Calculated properties

DFT-PBEsol run on tetragonal AuCa3Pd2 (#123) finished: bulk modulus K = 61 GPa
hybrid DFT (HSE06) run on GeSi7 (Cm), -0.8% biaxial strain in the (001) plane finished: longest center-to-vertex distance in the Si coordination polyhedron = 2.392 Å, out-of-plane strain ε⊥ for the (001) orientation = 0.488 %
DFT-PBEsol run on TiP-type ZrAs (P63/mmc), started as P63/mmc finished: density of states within about 0.2 eV of the Fermi energy = 0.307 states/eV per atom
DFT-PBEsol run on tetragonal Au2GaSrZn (#119) finished: bulk modulus K = 77 GPa
SG4 run on cubic F6SrZr (#225) finished: average volume per atom = 22 Å3/atom
PET-MAD-S 1.6 (machine-learned potential) run on 2H-CuAlO2 (P63/mmc) finished: average volume per atom = 10 Å3/atom [expt.: volume = 9.99 Å³/atom (diffraction)]
HISS run on tetragonal CaGa2Se4 (#111) (remark: doubtful) finished: direction-averaged hole mass mh (harmonic mean) = 1.027 m_0
DFT (r2SCAN) run on tetragonal RhSi2V5 (#115) finished: average volume per atom = 13 Å3/atom
DFT (LDA) run on chalcopyrite P2SnZn, -3% [110] uniaxial strain finished: computed direct band gap = 0.518 eV [expt.: unstrained P2SnZn (chalcopyrite, I-42d): band gap = 1.6 eV (direct, approximate value)]
PET-MAD-S 1.6 (machine-learned potential) run on tetragonal ordered AlAs0.8Sb0.2 (#82), -0.8% [001] uniaxial strain finished: isotropic average of the lattice thermal conductivity tensor at 300 K = 39.95 W/(m K), lattice contribution to the thermal conductivity normal to the c axis at 300 K = 40.67 W/(m K), κL,c(300 K) = 38.52 W/(m K), κl,avg (300 K, no isotope scattering) = 40.43 W/(m K)
DFT (r2SCAN) run on monoclinic Al4BGaN6 (#8) finished: electron effective mass m* = 0.38 m_0
hybrid DFT (HSE06) run on rhombohedral ordered InAs0.4Sb0.6 (#166) finished: computed band gap = 0.0 eV [expt.: InAs0.4Sb0.6 (alloy, F-43m): optical gap = 0.1 eV (298 K, approximate composition of gap minimum; may be raised by Moss-Burstein shift, optical absorption)]